- PtSi (Fm-3m): DFT (PBE) DOS near E_F (about ±0.2 eV) 0.415 states/eV per atom, ⟨v_F⟩ 9.505 10⁵ m/s, Voigt–Reuss–Hill shear modulus 27.41 GPa, VRH-averaged elastic modulus E 77.90 GPa
- TiNi3Al2 (P-3m1): EAM (force field) atomic volume 14 Å³/atom
- WSeTe, sheet, +6% uniaxial strain along a shortest lattice vector, other dimensions held: vdW-DF2 (remark: doubtful) DOS near E_F (about ±0.2 eV) 0.184 states/eV per atom
- chalcopyrite CuAlS2 (I-42d), -1% uniaxial strain parallel to [100]: DFT (PBEsol) calculated min. direct gap 1.590 eV; vs observed: unstrained CuAlS2 (chalcopyrite, I-42d): band gap 3.5 eV
- CaSn2ZnO4 (I4mm), -1% biaxial strain in the (001) plane: PBE+D3(BJ) E(ε) − E(0) 1.487 meV/atom, half-trace of the in-plane stress tensor (compression negative) -1.282 GPa
- ZrMnGa2 (Cmmm): DFT (PBEsol) volumetric mass density 7.515 g/cm3, average nearest-neighbor distance 2.674 Å, unit-cell parameter a 5.621 Å, lattice constant b 11.20 Å, unit-cell parameter c 4.010 Å, average Zr-site bond length (12 nearest neighbors) 2.854 Å
- FeCoPdNi (Pmmm): LDA (VWN) magnetization M 1.4 μB per atom; vs observed: FeCoPdNi (alloy, Fm-3m): saturation moment per atom 1.453 μB (50 K, isothermal magnetization)
- LiNiF4 (Cmmm): DFT-LDA formation energy -2.3 eV per atom
- fluorite-type CoSi2 (Fm-3m), +2% biaxial strain in the (001) plane: DFT (PBEsol) (remark: without LO-TO splitting) top zone-centre optical mode 363 cm⁻¹
- Fe5Pt3Ni2 (P4/mmm): SevenNet-0 (machine-learned potential) Voigt–Reuss–Hill shear modulus 61.35 GPa, VRH-averaged elastic modulus E 166.4 GPa, second-order elastic constant C11 280.2 GPa, second-order elastic constant C12 133.8 GPa, second-order elastic constant C13 157.5 GPa, second-order elastic constant C33 284.4 GPa
- Nb2CN (Imm2), +1.5% biaxial strain parallel to (001): DFT (PBE) unit-cell parameter a 3.052 Å, lattice constant b 5.821 Å, unit-cell parameter c 5.165 Å, volumetric mass density 7.668 g/cm3, average nearest-neighbor distance 2.242 Å, smallest first-neighbour distance of carbon 2.263 Å
- SnGeSe2 (Pmc21), +1.5% biaxial strain in the (001) plane: rev-vdW-DF2 CBM effective mass 0.25 m0
- BaNi8P4 (I4/m): DFT (PBE) unit-cell parameter a 9.886 Å, unit-cell parameter c 3.649 Å
- Ga4PN3 (P-43m), under 5 GPa pressure: DFT (PBE) (remark: without LO-TO splitting) top zone-centre optical mode 560 cm⁻¹
- Zn6S2Se3Te (Cm), -3.6% uniaxial strain parallel to [010]: DFT (PBEsol) E(ε) − E(0) 7.960 meV/atom, uniaxial normal stress (compression negative) -3.153 GPa
- rhombohedral perovskite BiAlO3, under 2.5 GPa pressure: HSE06 hybrid DFT calculated min. direct gap 4.045 eV